{"compound": "diindium pentatelluride (In2Te5)", "space_group": "C2/m", "method": "HSE06+D3", "volume per atom [Å³ per atom]": 35, "observed": "In2Te5 (C2/c): volume = 35.19 Å³/atom (diffraction)"}
{"compound": "Al5AsTe3Se", "space_group": "Imm2", "method": "GGA-PBEsol", "volume per atom [Å³ per atom]": 22}
{"compound": "KCuSi2", "space_group": "P4/mmm", "method": "HSE06 hybrid DFT", "volume per atom [Å³ per atom]": 42}
{"compound": "WPd2", "space_group": "Immm", "method": "r2SCAN meta-GGA", "volume per atom [Å³ per atom]": 15}